Calculated properties

Na<sub>3</sub>Sc<sub>7</sub>S<sub>12</sub> in C2/m, monoclinic, temperature: 300, bands: hse06, carriers: holes, doping: 19 | derived from HSE06 and from r²SCAN's bands fitted to HSE06's (with spin-orbit coupling) | calculated band gap with spin-orbit coupling 2.29 eV
α-bismuth triborate, gap: HSE06, wavelength: 589, thickness: 500 | HSE06, changed by as much as spin-orbit coupling changes PBE's | calculated band gap with spin-orbit coupling 4.87 eV [experimental value: band gap = 4.55 eV (single crystal)]
Y<sub>2</sub>CI<sub>2</sub> in P-3m1, trigonal, temperature: 300, bands: hse06, carriers: electrons, doping: 19 | derived from HSE06+D3 and from r²SCAN's bands fitted to HSE06's (with spin-orbit coupling) | calculated band gap with spin-orbit coupling 0.72 eV
ordered Mg<sub>0.5</sub>Zn<sub>0.5</sub>Te in I-42d, tetragonal, temperature: 300, carriers: electrons, doping: 19 | derived from HSE06 and from r²SCAN's bands with HSE06's correction to the gap (with spin-orbit coupling) | calculated band gap with spin-orbit coupling 2.54 eV